a rhombohedral Cu2Ni3Ge2(0001) slab (R-3m) (film thickness 12.3 Å) was studied in r2SCAN, where its computed electronic band gap equals 0.00 eV. The (10-11) surface of hexagonal Gd2O2S (P-3m1) (11.8 Å film) was studied in HSE06, where its computed electronic band gap equals 0.98 eV. Measurements on bulk Gd2O2S (P-3m1) find an optical gap of 4.6 eV (roughly, at an unstated temperature). Within HSE06, a cubic TaW(110) slab (Fd-3m) (film thickness 9.1 Å) is found to have a computed electronic band gap of 0.00 eV. a tetragonal palladium(II) fluoride(001) slab (film thickness 3.5 Å) was studied in r2SCAN, where its computed electronic band gap equals 0.23 eV. Within vdW-DF-cx, a freestanding sheet of rhombohedral Lu2PbCl2 (R-3m) (3 monolayers) is found to have a computed electronic band gap of 0.00 eV. orthorhombic YPd2Si (Pnma) was studied in r²SCAN+SOC, where its computed electronic band gap equals 0.00 eV. Within HSE06, a monoclinic Sc6GeSe2S3(010) slab (C2/m) (film thickness 5.6 Å) is found to have a computed electronic band gap of 0.00 eV. orthorhombic Zr4N3O (Cmmm) was studied in HSE06, where its computed electronic band gap equals 0.00 eV. The (001) surface of PuSb (Fm-3m) (15.4 Å film) was studied in WC, where its computed electronic band gap equals 0.00 eV. monoclinic Mg2CdHgSe4 (Cm) was studied in GLLB-SC, where its computed electronic band gap equals 2.11 eV. The (111) surface of Cs2CeCl6 (Fm-3m) (18.3 Å film) was studied in LDA, where its computed electronic band gap equals 1.84 eV. an orthorhombic K2CuNbSe4(010) slab (Fddd) (film thickness 13.4 Å) was studied in PBEsol, where its computed electronic band gap equals 1.25 eV. orthorhombic sodium tin bromide (Cmc21) was studied in TASK, where its computed electronic band gap equals 3.52 eV. The (100) surface of MnRh2Sb (I4/mmm) (6.1 Å film) was studied in HSE06, where its computed electronic band gap equals 0.00 eV. rhombohedral ordered CdS0.6Te0.4 (R3m) was studied in HISS, where its computed electronic band gap equals 1.00 eV. In the lab, CdS0.6Te0.4 (alloy) shows an optical gap of 1.54 eV (film, direct allowed transition, Tauc plot). A slab cut parallel to the (001) plane of CaPtH4 (around 10 Å in thickness, indices relative to the ordered structure's axes) was studied in HSE06, where its computed electronic band gap equals 2.46 eV. Within PBEsol, the (100) surface of SrZnGa2Sn (Imm2) (4.5 Å film) is found to have a computed electronic band gap of 0.00 eV. Within r²SCAN+rVV10, tetragonal Zr2CoNiBi2 (P-4m2) is found to have a computed electronic band gap of 0.00 eV. Within optB88-vdW, the (010) surface of Ba2Se3 (P-1) (4.9 Å film) is found to have a computed electronic band gap of 1.85 eV. a trigonal Ba2PdSn6(10-10) slab (P-3m1) (film thickness 5.9 Å) was studied in HSE12s, where its computed electronic band gap equals 0.00 eV. A slab cut parallel to the (110) plane of Ru3PtGeSi3 (thickness ~11 Å, Pb replacing the outermost Si atoms) was studied in PBEsol, where its computed electronic band gap equals 0.00 eV. Within r²SCAN+rVV10, a freestanding sheet of monoclinic Sn2Ge2S3Se5 (Pm) (1-layer) is found to have a computed electronic band gap of 0.68 eV. a tetragonal Cs2TeI4(101) slab (I4/mmm) (film thickness 6.4 Å) was studied in TASK, where its computed electronic band gap equals 2.51 eV. Within r²SCAN+SOC, a hexagonal Ta4SnC2P(11-20) slab (P-6m2) (film thickness 8.1 Å) is found to have a computed electronic band gap of 0.00 eV.